Relaxed structures from a DFT study of Hf on As's site in As2Se3 (P21/c)

They can include metastable forms and reference structures, such as a clean host or a free molecule. Learned potentials proposed many of the starting structures, and made any amorphous part.

A periodic cell (As23HfSe36, charge -1), relaxed in r2SCAN+rVV10 with forces of up to 0.21 eV/Å left:
60
Lattice="0 9.9959 0 0.1042 0 12.0943 12.9675 0 0.0064" pbc="T T T"
As 3.739 6.75 0.104
As 8.171 6.764 0.118
As 12.369 6.866 0.101
Se 4.433 8.768 1.184
Se 8.703 8.841 1.183
Se 0.082 8.905 1.168
Se 1.948 2.02 1.481
Se 6.295 1.953 1.503
Se 10.701 1.873 1.572
Se 2.181 5.905 1.783
Se 6.621 5.858 1.801
Se 10.854 5.972 1.807
As 1.605 8.014 2.816
As 6.019 7.953 2.829
As 10.296 8.07 2.847
As 9.199 2.932 3.139
As 0.593 3.014 3.218
As 4.93 2.985 3.244
Se 8.549 0.817 4.215
Se 0.05 0.897 4.251
Se 4.372 0.894 4.322
Se 0.206 6.979 4.515
Se 4.626 6.943 4.57
Se 8.927 7.01 4.553
Se 2.23 3.835 4.821
Se 10.684 3.722 4.858
Se 6.526 3.784 4.901
As 7.139 1.698 5.92
As 11.395 1.671 5.917
As 2.751 1.803 5.952
As 1.558 8.258 6.147
As 10.4 8.262 6.125
As 6.025 8.178 6.16
Se 2.203 6.185 7.233
Se 6.74 6.174 7.247
Se 10.904 6.183 7.188
Se 12.607 2.932 7.537
Se 4.16 3.006 7.572
Se 8.608 3.029 7.631
Se 13.003 9.178 7.722
Se 4.476 9.031 7.84
Se 8.853 9.135 7.825
As 3.816 6.929 8.846
As 12.432 6.845 8.925
As 8.311 7.021 8.896
As 7.06 2.004 9.236
As 2.752 1.966 9.274
Hf 10.883 2.423 9.509
Se 11.238 4.8 10.221
Se 2.189 4.062 10.297
Se 6.576 4.07 10.34
Se 6.827 7.941 10.598
Se 2.473 7.99 10.586
Se 11.113 8.121 10.582
Se 8.826 1.07 10.684
Se 12.786 1.222 10.809
Se 4.393 1.168 10.896
As 9.625 3.043 11.916
As 0.572 3.184 11.93
As 5.004 3.197 12.01
